SrTa2O6 in Pbam, orthorhombic was studied in r2SCAN+rVV10, where its computed electronic band gap equals 3.6 eV. In the lab, SrTa2O6 (Pnma) shows a band gap of 4.4 eV (powder, diffuse-reflection absorption spectroscopy). Within DFT (LDA), TiSnS4 in Cm, monoclinic is found to have a computed electronic band gap of 0.2 eV. LuAuOS in Cmme, orthorhombic was studied in DFT-HSE06, where its computed electronic band gap equals 0.9 eV. CdY2SiO6 in R-3 (on the lattice of CdLa2SiO6) was studied in sX-LDA, where its computed electronic band gap equals 4.4 eV. L12 Ni3Ge in Pm-3m was studied in r2SCAN+SOC, where its computed electronic band gap equals 0.0 eV. ZrPt2Cu in I4/mmm, tetragonal was studied in DFT-r2SCAN, where its computed electronic band gap equals 0.0 eV. Within CAM-B3LYP, Rb2InBiCl6 in R3, rhombohedral is found to have a computed electronic band gap of 5.8 eV. La4Pt2Cu5Ag in Fmm2, orthorhombic was studied in BEEF-vdW, where its computed electronic band gap equals 0.0 eV. Sb2O5 in Fdd2, orthorhombic ((001) in-plane biaxial strain of +1%) was studied in CAM-B3LYP+SOC, where its computed electronic band gap equals 5.5 eV. When Sb2O5 (phase not stated) is measured, the band gap is 3.0 eV (anodic passive film on the metal). double antiperovskite Li6OSI2 was studied in PBEsol+D3(BJ), where its computed electronic band gap equals 3.5 eV. Within optB88-vdW, Sr2Cu2CoO2S2 in I4/mmm is found to have a computed electronic band gap of 0.0 eV. Within DFT (LDA), Mo4CuPt3 in Amm2, orthorhombic is found to have a computed electronic band gap of 0.0 eV. CsAgPbF6 in P312 was studied in PBEsol+D3, where its computed electronic band gap equals 1.1 eV. LiClF2 in C2/m, monoclinic was studied in DFT-PBEsol, where its computed electronic band gap equals 1.8 eV. NiCu4 in I4/m, tetragonal ((001) in-plane biaxial strain of -2.4%) was studied in optPBE-vdW, where its computed electronic band gap equals 0.0 eV. In experiments on unstrained Cu0.8Ni0.2 (alloy), the band gap is 0 eV (metallic, no gap). Within optB86b-vdW, Sn5Si2C in P3m1 (at 2 GPa) is found to have a computed electronic band gap of 0.0 eV. Within DFT-HSE06, Na2NbO3F in I4mm is found to have a computed electronic band gap of 3.2 eV. Within GW (G0W0 from r2SCAN), Cs2Na3H5 in C2/m is found to have a computed electronic band gap of 5.1 eV. Within DD-r2SCANH, PbZn3S4 in P-43m (on the lattice of HgZn3S4) is found to have a computed electronic band gap of 1.9 eV. Within DFT-PBEsol, ordered In0.5Al0.5P in P-4m2, tetragonal (under 1 GPa pressure) is found to have a computed electronic band gap of 1.3 eV. In experiments on In0.5Al0.5P (alloy, F-43m), the smallest direct gap is 2.61 eV (film, 6e+17 carriers per cm³, p-type cladding layer in laser structure, photoreflectance). HfV3Al2C2 in P3m1, trigonal was studied in rev-vdW-DF2, where its computed electronic band gap equals 0.0 eV. Within DFT-PBEsol, Nd2Ru2GeSi in P4mm (at 4 GPa) is found to have a computed electronic band gap of 0.0 eV. ZrRhAl2 in P4/mmm was studied in DFT-HSE06, where its computed electronic band gap equals 0.0 eV. Within DFT-HSE06, Zn2Ge3O8 in C2/m, monoclinic is found to have a computed electronic band gap of 4.2 eV.